We ran PBEsol+DMFT at 600 K, paramagnetic on orthorhombic KMnO2 (Cmcm) (double counting: following, bands: pbesol, kelvin: 600) and found that its Eg (DMFT, paramagnetic) is 3.0 eV, its DMFT long-time local moment along one axis in the paramagnetic state, maximum over sites is 3.90 μ_B and its largest instantaneous local magnetic moment along one axis from DMFT is 3.98 μ_B. We ran r2SCAN+DMFT at 600 K, paramagnetic on monoclinic In2Cr2O7 (C2/m) (double counting: following, bands: r2scan, kelvin: 600) and found that its Eg (DMFT, paramagnetic) is 1.3 eV, its DMFT long-time local moment along one axis in the paramagnetic state, maximum over sites is 1.84 μ_B and its largest instantaneous local magnetic moment along one axis from DMFT is 2.21 μ_B. When orthorhombic Mg2CoO4 (Cmmm) (double counting: following, bands: pbesol, kelvin: 600) is calculated with PBEsol+DMFT at 600 K, paramagnetic, the Eg (DMFT, paramagnetic) is 0.6 eV, the DMFT long-time local moment along one axis in the paramagnetic state, maximum over sites is 1.05 μ_B and the largest instantaneous local magnetic moment along one axis from DMFT is 1.58 μ_B. We ran PBEsol+DMFT at 600 K, paramagnetic on Cs2BeMoO4 (F-43m) (double counting: following, bands: pbesol, kelvin: 600) and found that its Eg (DMFT, paramagnetic) is 1.4 eV, its DMFT long-time local moment along one axis in the paramagnetic state, maximum over sites is 1.68 μ_B and its largest instantaneous local magnetic moment along one axis from DMFT is 2.07 μ_B. When orthorhombic CaTi2O4 (Pnma) (double counting: following, bands: r2scan, kelvin: 600) is calculated with r2SCAN+DMFT at 600 K, paramagnetic, the Eg (DMFT, paramagnetic) is 0.0 eV, the DMFT long-time local moment along one axis in the paramagnetic state, maximum over sites is 0.92 μ_B and the largest instantaneous local magnetic moment along one axis from DMFT is 1.31 μ_B. We ran PBEsol+DMFT at 600 K, paramagnetic on wurtzite CoO (P6_3mc) (double counting: following, kelvin: 600) and found that its Eg (DMFT, paramagnetic) is 2.5 eV, its DMFT long-time local moment along one axis in the paramagnetic state, maximum over sites is 2.90 μ_B and its largest instantaneous local magnetic moment along one axis from DMFT is 2.88 μ_B. We ran r2SCAN+DMFT at 600 K, paramagnetic on Cr12O17 (C2) (double counting: following, bands: r2scan, kelvin: 600) and found that its Eg (DMFT, paramagnetic) is 1.3 eV, its DMFT long-time local moment along one axis in the paramagnetic state, maximum over sites is 3.07 μ_B and its largest instantaneous local magnetic moment along one axis from DMFT is 3.25 μ_B. We ran PBEsol+DMFT at 600 K, paramagnetic on perovskite YTiO3 (double counting: following, bands: pbesol, kelvin: 600) and found that its Eg (DMFT, paramagnetic) is 0.7 eV, its DMFT long-time local moment along one axis in the paramagnetic state, maximum over sites is 0.91 μ_B and its largest instantaneous local magnetic moment along one axis from DMFT is 1.32 μ_B. When YTiO3 (Pnma) is measured, the band gap is 0.6 eV (single crystal, 4 K, absorption onset). When cubic Zn2CrO4 (Fd-3m) (double counting: following, kelvin: 600) is calculated with PBEsol+DMFT at 600 K, paramagnetic, the Eg (DMFT, paramagnetic) is 1.1 eV, the DMFT long-time local moment along one axis in the paramagnetic state, maximum over sites is 1.90 μ_B and the largest instantaneous local magnetic moment along one axis from DMFT is 2.24 μ_B. When rhombohedral AlVO3 (R3c) (double counting: following, bands: pbesol, kelvin: 600) is calculated with PBEsol+DMFT at 600 K, paramagnetic, the Eg (DMFT, paramagnetic) is 1.1 eV, the DMFT long-time local moment along one axis in the paramagnetic state, maximum over sites is 1.96 μ_B and the largest instantaneous local magnetic moment along one axis from DMFT is 2.15 μ_B. We ran r2SCAN+DMFT at 600 K, paramagnetic on VB2O4 (C2/c) (double counting: following, bands: r2scan, kelvin: 600) and found that its Eg (DMFT, paramagnetic) is 3.8 eV, its DMFT long-time local moment along one axis in the paramagnetic state, maximum over sites is 2.92 μ_B and its largest instantaneous local magnetic moment along one axis from DMFT is 2.98 μ_B. When cubic Ni2MoO4 (Fd-3m) (double counting: following, bands: pbesol, kelvin: 600) is calculated with PBEsol+DMFT at 600 K, paramagnetic, the Eg (DMFT, paramagnetic) is 1.4 eV, the DMFT long-time local moment along one axis in the paramagnetic state, maximum over sites is 1.87 μ_B and the largest instantaneous local magnetic moment along one axis from DMFT is 2.12 μ_B. We ran PBEsol+DMFT at 600 K, paramagnetic on orthorhombic AlVBO4 (Pnma) (double counting: following, bands: pbesol, kelvin: 600) and found that its Eg (DMFT, paramagnetic) is 4.4 eV, its DMFT long-time local moment along one axis in the paramagnetic state, maximum over sites is 2.96 μ_B and its largest instantaneous local magnetic moment along one axis from DMFT is 3.02 μ_B. We ran PBEsol+DMFT at 600 K, paramagnetic on orthorhombic La2Co2O5 (Pnma) (double counting: following, kelvin: 600) and found that its Eg (DMFT, paramagnetic) is 2.6 eV, its DMFT long-time local moment along one axis in the paramagnetic state, maximum over sites is 2.90 μ_B and its largest instantaneous local magnetic moment along one axis from DMFT is 2.88 μ_B. When 2H-CrS2 (double counting: following, bands: pbesol, kelvin: 600) is calculated with PBEsol+DMFT at 600 K, paramagnetic, the Eg (DMFT, paramagnetic) is 0.3 eV, the DMFT long-time local moment along one axis in the paramagnetic state, maximum over sites is 0.04 μ_B and the largest instantaneous local magnetic moment along one axis from DMFT is 1.99 μ_B. When tetragonal Al2VO4 (P4_122) (double counting: following, bands: r2scan, kelvin: 600) is calculated with r2SCAN+DMFT at 600 K, paramagnetic, the Eg (DMFT, paramagnetic) is 3.6 eV, the DMFT long-time local moment along one axis in the paramagnetic state, maximum over sites is 2.91 μ_B and the largest instantaneous local magnetic moment along one axis from DMFT is 2.98 μ_B. We ran PBEsol+DMFT at 600 K, paramagnetic on MnSi2B2O8 (P-3c1) (double counting: following, bands: pbesol, kelvin: 600) and found that its Eg (DMFT, paramagnetic) is 6.8 eV, its DMFT long-time local moment along one axis in the paramagnetic state, maximum over sites is 4.90 μ_B and its largest instantaneous local magnetic moment along one axis from DMFT is 4.91 μ_B. We ran r2SCAN+DMFT at 600 K, paramagnetic on monoclinic Ni2TaO4 (P2/m) (double counting: following, bands: r2scan, kelvin: 600) and found that its Eg (DMFT, paramagnetic) is 2.5 eV, its DMFT long-time local moment along one axis in the paramagnetic state, maximum over sites is 1.88 μ_B and its largest instantaneous local magnetic moment along one axis from DMFT is 1.92 μ_B. We ran r2SCAN+DMFT at 600 K, paramagnetic on monoclinic Mo2Si2O7 (P2_1/c) (double counting: following, bands: r2scan, kelvin: 600) and found that its Eg (DMFT, paramagnetic) is 2.9 eV, its DMFT long-time local moment along one axis in the paramagnetic state, maximum over sites is 2.85 μ_B and its largest instantaneous local magnetic moment along one axis from DMFT is 2.98 μ_B. We ran r2SCAN+DMFT at 600 K, paramagnetic on orthorhombic Ca2VO4 (Cmce) (double counting: following, bands: r2scan, kelvin: 600) and found that its Eg (DMFT, paramagnetic) is 0.0 eV, its DMFT long-time local moment along one axis in the paramagnetic state, maximum over sites is 0.90 μ_B and its largest instantaneous local magnetic moment along one axis from DMFT is 1.54 μ_B. When TiBO3 (C2/c) (double counting: following, bands: pbesol, kelvin: 600) is calculated with PBEsol+DMFT at 600 K, paramagnetic, the Eg (DMFT, paramagnetic) is 1.5 eV, the DMFT long-time local moment along one axis in the paramagnetic state, maximum over sites is 0.98 μ_B and the largest instantaneous local magnetic moment along one axis from DMFT is 1.30 μ_B. When triclinic CaFe(CO3)2 (P-1) (double counting: following, kelvin: 600) is calculated with PBEsol+DMFT at 600 K, paramagnetic, the Eg (DMFT, paramagnetic) is 3.2 eV, the DMFT long-time local moment along one axis in the paramagnetic state, maximum over sites is 3.90 μ_B and the largest instantaneous local magnetic moment along one axis from DMFT is 3.88 μ_B. We ran r2SCAN+DMFT at 600 K, paramagnetic on K2Mn3F9 (Cmmm) (double counting: following, bands: r2scan, kelvin: 600) (remark: probably too wide) and found that its Eg (DMFT, paramagnetic) is 3.4 eV.